First-principles data

Task: estimate the PET-OMat-S+D3(BJ) (machine-learned potential) result for a neutral vacancy on the W sublattice (next to 1 S and 5 Se) in WSSe (space group Cm) (24-atom host supercell, chemical potentials taken from the elemental phases).
Answer: formation energy 4.70 eV

Q: What does PET-OMAD-S (machine-learned potential) give for Y2ScGaAlN5 (space group Cm) (remark: doubtful: the cell and its end members may not have kept one structure)?
A: The energy of mixing from Y2Sc2AlN5 and Y2Ga2AlN5 in the Cm structure is 25.51 meV/atom.

Task: estimate the PBEsol result for LiNbO3-type MnSnO3 (remark: not the ground state).
Answer: volume 12.0 Å³ per atom
In experiments on MnSnO3 (R-3), the volume is 12.02 Å³/atom (diffraction).

Q: What does PBEsol give for a Ta substitutional on Nb in BiNbO4 (space group P2/c) (1 out of 4)?
A: The theoretical widest gap near the Fermi level is 2.189 eV and the theoretical gap between filled and empty levels is 2.189 eV.
Experiment gives undoped BiNbO4 (phase not stated) a band gap of 2.6 eV.

Task: estimate the PBEsol result for ZrNbCN (11-20) (space group R3m) (6.4 Å thick layer).
Answer: work function 3.48 eV

Task: estimate the vdW-DF2 result for a 2D slab of r-BN (N = 2 layers).
Answer: theoretical band gap 4.52 eV
In experiments on BN (R3m), the optical gap is 6.15 eV (film, 1 layer, 4 K, deep-UV reflectance contrast).

Q: What does PBEsol give for Zn2InGaAl2O8 (space group C2/m)?
A: The formation energy is -2.18 eV per atom.

Task: estimate the PBE result for the (111) surface of vacancy-ordered double perovskite Cs2PbCl6 (space group Fm-3m) (6.3 Å film).
Answer: electron affinity 5.30 eV

Q: What does PBE give for Pd4Au3Ag2In3 (010) (space group Imm2) (18.9 Å thick layer)?
A: The work function is 4.39 eV.

Q: What does AM05 give for a neutral H interstitial in MgO (space group Fm-3m) (32-atom cell)?
A: The net spin moment of the cell is 1 μB and the largest spin moment on one atom is 0.455 μB.

Task: estimate the r2SCAN result for NaLiGe2Ta2O10 (space group C2) (remark: doubtful: it includes the strain energy of another functional's geometry).
Answer: formation energy -2.51 eV per atom

Task: estimate the PBEsol result for a thin (010)-oriented layer of BaSnS2 (roughly 12 Å in thickness, outermost Ba sites occupied by Sr).
Answer: theoretical band gap 1.68 eV

Task: estimate the PBE result for a thin (0001)-oriented layer of FeCo2 (~12 Å slab cut parallel to {111} of the cubic parent structure, with Pt occupying the outermost Co sites).
Answer: density of states within about 0.2 eV of the Fermi level 0.804 states/eV per atom, spin polarisation near the Fermi level -56.77 % and largest spin moment on one atom 2.725 μB

Task: estimate the PBEsol result for Al2CTe (11-20) (space group R3m) (7.3 Å thick layer).
Answer: electron affinity 3.95 eV

Task: estimate the r²SCAN+D4 result for In2AlP2Sb (010) (space group Imm2) (10.7 Å thick layer).
Answer: theoretical smallest direct gap 0.935 eV

Q: What does HSE06@PBE give for a neutral Si-on-Ge antisite in Sn2GeSiO8 (space group Cmm2) (48-atom host supercell)?
A: The theoretical widest gap near the Fermi level is 3.350 eV and the theoretical gap between filled and empty levels is 3.350 eV.

Q: What does PBE+D3(BJ) give for LaOBiS2 (space group P4/nmm)?
A: The volume is 22.5 Å³ per atom.

Task: estimate the LDA result for a 2D slab of ordered In0.5Ga0.5Se (space group R3m) (1 monolayer).
Answer: hole mass (harmonic mean over directions) 3.441 m_e

Q: What does PBEsol give for Pd2Pt2Al3Ge (space group P1)?
A: The mean distance from Pt to its 7 nearest neighbours is 2.611 Å.

Q: What does HSE06 give for a neutral vacancy on the O sublattice (next to 1 Ge, 1 Si and 1 Sn) in SnGe2SiO8 (space group P2) (24-atom host supercell)?
A: The theoretical widest gap near the Fermi level is 3.106 eV and the theoretical gap between filled and empty levels is 3.106 eV.

Q: What does PBEsol give for IrO2 (100) (space group P42/mnm) (9.1 Å thick layer) (remark: doubtful: it includes the strain energy of another functional's geometry)?
A: The surface energy is 2.33 J/m².

Q: What does PBE give for ZrTa3C4 (space group Pm-3m) (remark: doubtful)?
A: The density of states within about 0.4 eV of the Fermi level is 0.318 states/eV per atom.

Task: estimate the PBEsol result for AgCuIn4 (100) (space group I422) (13.5 Å thick layer) (remark: doubtful).
Answer: density of states within about 0.2 eV of the Fermi level 0.418 states/eV per atom

Q: What does HSE06@PBE give for Sr2HfZrO6 (space group I4/m)?
A: The theoretical band gap is 5.75 eV.

Q: What does r2SCAN give for a 2D slab of TaWTe4 (space group Cm) (1 monolayer)?
A: The density of states within about 0.2 eV of the Fermi level is 0.573 states/eV per atom.

Task: estimate the PBE result for a neutral vacancy on the Se sublattice (next to 2 Bi and 4 Sb) in a sheet of BiSb3Se2Te4 (20-atom host supercell).
Answer: electron affinity 4.14 eV

Task: estimate the PBE result for In2AuSb3 (010) (space group Imm2) (14.0 Å thick layer).
Answer: work function 4.61 eV

Task: estimate the WC result for a 2D slab of CrSiTe3.
Answer: largest spin moment on one atom 2.880 μB

Task: estimate the PBE result for Ni2CuSn (100) (space group Ama2) (4.2 Å thick layer).
Answer: work function 4.39 eV

Task: estimate the PET-MAD-S 1.6 (machine-learned potential) result for ordered Sn0.5Ge0.3Si0.2 (space group Cm).
Answer: shear modulus (Hill average) 28.26 GPa, Young's modulus (Hill average) 71.89 GPa, Poisson's ratio (Hill average) 0.272 and Vickers hardness (empirical estimate) 4.267 GPa

Task: estimate the PBE+D3(BJ) result for a thin (10-10)-oriented layer of ZnTe (with a thickness of about 7 Å).
Answer: ionization potential 5.15 eV

Task: estimate the LDA result for GaGeTe (space group R-3m).
Answer: volume 26.4 Å³ per atom